Computed values

At the TM level, CaC2-type yttrium dicarbide (-1% axial strain in the [110] direction) shows a calculated band gap E<sub>g</sub> of 0.00 eV. When unstrained YC2 (CaC2 type (C11a), body-centred tetragonal, I4/mmm) is measured, the band gap is 0 eV (a metal, no gap).
At the PBEsol+DMFT level, Ag<sub>2</sub>CuFeO<sub>8</sub>P<sub>2</sub> (space group P-4, #81) (uniaxially strained by +3% along [001], zero transverse strain) shows a calculated band gap E<sub>g</sub> of 2.40 eV.
At the DFT-r2SCAN level, AgHfZr<sub>2</sub> (space group P4/mmm, #123) (+1% (110) biaxial strain) shows a calculated band gap E<sub>g</sub> of 0.00 eV.
At the DFT-r2SCAN level, Ge<sub>3</sub>NiY<sub>2</sub> (space group P6/mmm, #191) (+3% (11-20) biaxial strain) shows a calculated band gap E<sub>g</sub> of 0.00 eV.
At the PBEsol+DMFT level, Al<sub>2</sub>MnPt<sub>4</sub>V (space group P4mm, #99) (applied [100]–[001] shear of +1.5%) shows a calculated band gap E<sub>g</sub> of 0.00 eV.
According to r2SCAN-L, C4H8Cl2N8Zn (space group P21/c) (at 3 GPa) has a calculated band gap E<sub>g</sub> of 4.48 eV.
According to DFT-HSE06, AlCu<sub>2</sub>GaSe<sub>2</sub>Te<sub>2</sub> (space group C2, #5) has a calculated band gap E<sub>g</sub> of 1.51 eV.
According to DD-r2SCANH, C7H5BrSe2 (space group P21) has a calculated band gap E<sub>g</sub> of 2.42 eV.
According to DFT-PBEsol, Cs2SnO2 (space group P-1) (on the lattice of Cs2PbO2) has a calculated band gap E<sub>g</sub> of 1.48 eV.
At the DFT (LDA) level, AgCd<sub>2</sub>Cu<sub>3</sub>S<sub>4</sub>Si<sub>2</sub>Te<sub>4</sub> (space group C2, #5) shows a calculated band gap E<sub>g</sub> of 0.24 eV.
According to DSH, indium gallium zinc oxide (InGaZnO<sub>4</sub>) (space group R3m, #160) (+1.5% (11-20) biaxial strain) has a calculated band gap E<sub>g</sub> of 3.92 eV. Experimentally, unstrained InGaZnO4 (phase not stated) has a band gap of 3.4 eV.
At the DFT-HSE06 level, AuK<sub>3</sub>Sn<sub>4</sub> (space group Pmmn, #59) (at a pressure of 3 GPa) shows a calculated band gap E<sub>g</sub> of 0.71 eV.
According to MGGAC, DyPtSb (space group I-4m2, #119) (at a pressure of 6 GPa) has a calculated band gap E<sub>g</sub> of 0.00 eV.
According to r2SCAN+D3(BJ), PbPdS<sub>4</sub> (space group P2/m, #10) (constrained to the PdSnS<sub>4</sub> lattice) has a calculated band gap E<sub>g</sub> of 0.00 eV.
At the sX-LDA level, AuGaSe2 (space group Ibam) shows a calculated band gap E<sub>g</sub> of 1.37 eV.
At the DFT-HSE06 level, AgAl<sub>3</sub>Pr (space group I4mm, #107) (-0.75% (100) biaxial strain) shows a calculated band gap E<sub>g</sub> of 0.00 eV.
At the DFT-PBEsol level, As<sub>4</sub>BeMgSi<sub>2</sub> (space group I-4, #82) (-3% (001) biaxial strain) shows a calculated band gap E<sub>g</sub> of 0.93 eV.
According to DFT-HSE06, chalcopyrite lithium indium disulfide has a calculated band gap E<sub>g</sub> of 3.31 eV. Experiment gives LiInS2 (Pna21) a band gap of 3.56 eV (295 K, optical transmittance).
According to DFT-PBEsol, Pb<sub>2</sub>Si<sub>3</sub>Sn<sub>3</sub> (space group P3m1, #156) (at a pressure of 3 GPa) has a calculated band gap E<sub>g</sub> of 0.00 eV.
According to HSE12s, AlAuCu<sub>2</sub> (space group P4/mmm, #123) (constrained to the Pd<sub>2</sub>AuAl lattice) has a calculated band gap E<sub>g</sub> of 0.00 eV.
According to DFT-HSE06, UCr4C4 (space group I4/m) has a calculated band gap E<sub>g</sub> of 0.00 eV.
At the DFT-r2SCAN level, C<sub>3</sub>HfN<sub>3</sub>Zr<sub>5</sub> (space group Cm, #8) shows a calculated band gap E<sub>g</sub> of 0.00 eV.
According to DD-RSH-CAM, C12H12S4 (space group P21/c) (at 2 GPa) has a calculated band gap E<sub>g</sub> of 2.95 eV.
According to rSCAN, CsLi<sub>3</sub>O<sub>12</sub>Ta<sub>4</sub> (space group Im-3, #204) has a calculated band gap E<sub>g</sub> of 2.88 eV.
According to DFT-HSE06, Mo3VS2Se6 (space group P3m1) has a calculated band gap E<sub>g</sub> of 0.00 eV.
According to HISS, AgAl<sub>3</sub>NiPtZr<sub>3</sub> (space group P-6, #174) has a calculated band gap E<sub>g</sub> of 0.00 eV.
According to DFT-HSE06, PtSiTa (space group Pnma, #62) (+0.75% (001) biaxial strain) has a calculated band gap E<sub>g</sub> of 0.00 eV.
According to r2SCAN+D4, AsF<sub>5</sub>Fr<sub>2</sub>O (space group I4mm, #107) (uniaxially strained by -2.4% along [110], zero transverse strain) has a calculated band gap E<sub>g</sub> of 4.00 eV.
According to HSE06+D3(BJ), Mo<sub>3</sub>S<sub>7</sub>SeV (space group Cm, #8) (-2% axial strain in the [001] direction) has a calculated band gap E<sub>g</sub> of 0.00 eV.
At the DFT-HSE06 level, BaBi<sub>4</sub>O<sub>12</sub>Sr (space group C2/m, #12) (+1.6% biaxial strain parallel to (001), zero out-of-plane strain) shows a calculated band gap E<sub>g</sub> of 2.57 eV.
At the PBEsol+U level, CsF<sub>6</sub>InZn (space group P312, #149) shows a calculated band gap E<sub>g</sub> of 5.04 eV.
According to DFT-PBEsol, Li2NbVTe4 (space group P-6m2) has a calculated band gap E<sub>g</sub> of 0.31 eV.